Calculated properties

Within r2SCAN, Mn₅Ga₃ (space group Cmmm) is found to have a volume of 14 Å^3/atom.
K2Sn2Se5 (space group C2/c) was studied in r2SCAN, where its volume equals 31 Å^3/atom.
Within r2SCAN, BiAl₂Se₄ (space group P4/nnc) is found to have a volume of 28 Å^3/atom.
Bi₂Si₂O₇ (space group C2/m) was studied in r2SCAN, where its volume equals 14 Å^3/atom.
Within r2SCAN, In₃Ga₆Se₈ (space group Pm) (no spin) is found to have a volume of 29 Å^3/atom.
Within r2SCAN, Rh7Pt5 (space group C2/m) is found to have a volume of 14 Å^3/atom.
Bi₁₁Sc₁₂O₄₄(PO₄) (space group C2) was studied in r²SCANh, where its volume equals 12 Å^3/atom.
Within PBEsol, Zr2V6Sb9 (space group P4/nmm) is found to have a volume of 19 Å^3/atom.
Within r2SCAN, ErPtSn (space group P-62m) is found to have a volume of 21 Å^3/atom.
ordered CdTe₀.₇₅Se₀.₂₅ (space group P-43m) was studied in HSE06+D3, where its volume equals 32 Å^3/atom.
Within r2SCAN, inverse Heusler Fe₂CoAl is found to have a volume of 12 Å^3/atom.
CsBiHgTe3 (space group Cmcm) was studied in r²SCAN+rVV10, where its volume equals 37 Å^3/atom.
Ta₂Se₃ (space group P2₁/m) (no spin) was studied in r²SCAN+rVV10, where its volume equals 20 Å^3/atom.
orthorhombic-I ZrO2 (space group Pbca) was studied in r2SCAN, where its volume equals 11 Å^3/atom. When ZrO2 (P21/c) is measured, the volume is 11.74 Å³/atom (diffraction).
BiSb₃Te₆ (space group R3m) was studied in r²SCAN+rVV10, where its volume equals 34 Å^3/atom.
epsilon-dititanium nitride was studied in r2SCAN, where its volume equals 12 Å^3/atom. In experiments on it, the volume is 12.37 Å³/atom (diffraction).
CuTi₅Nb₁₈O₃₆ (space group P1) was studied in r²SCAN+U, where its volume equals 13 Å^3/atom.
Within r2SCAN, Ca2Sb2O7 (space group Fd-3m) is found to have a volume of 13 Å^3/atom. In the lab, it shows a volume of 12.27 Å³/atom (diffraction).
Within r2SCAN, FeV₂S₄ (space group C2/m) is found to have a volume of 17 Å^3/atom.
Within HSEsol, Cs₁₆Ag₈BiSc₇Br₄₈ (space group Fm-3m) is found to have a volume of 33 Å^3/atom.
HfV₂O₆ (space group Pbcn) was studied in HSEsol, where its volume equals 10 Å^3/atom.
PtAg₈ (space group I4/mmm) was studied in r2SCAN, where its volume equals 17 Å^3/atom.
Within PBEsol, HfCuGe (space group Pnma) is found to have a volume of 15 Å^3/atom.
MgZnTeSe (space group I2₁2₁2₁) was studied in r²SCAN+rVV10, where its volume equals 27 Å^3/atom.
samarium nickelate (space group Pnma) was studied in r2SCAN, where its volume equals 11 Å^3/atom. In experiments on it, the volume is 10.96 Å³/atom (diffraction).
Cu8Zn16Al8TeS31 (space group Cm) was studied in B3LYP, where its volume equals 20 Å^3/atom.
Pr₂Co₁₄Al₃ (space group R-3m) was studied in r2SCAN, where its volume equals 14 Å^3/atom.
Within r2SCAN, FeCo₆Zn₃ (space group P2₁/m) is found to have a volume of 12 Å^3/atom.
Ca₇Pd₈GeTe₈O₄₈ (space group P3) was studied in r²SCANh, where its volume equals 13 Å^3/atom.
Within HSE06, Mg2GeO4 (space group Pnma) is found to have a volume of 11 Å^3/atom. In experiments on Mg2GeO4 (Fd-3m), the volume is 10.01 Å³/atom (diffraction).
Within r²SCAN+rVV10, double perovskite Ba₂ScSbO₆ is found to have a volume of 14 Å^3/atom.
Sr6Rh5O15 (space group R32) was studied in r2SCAN, where its volume equals 14 Å^3/atom.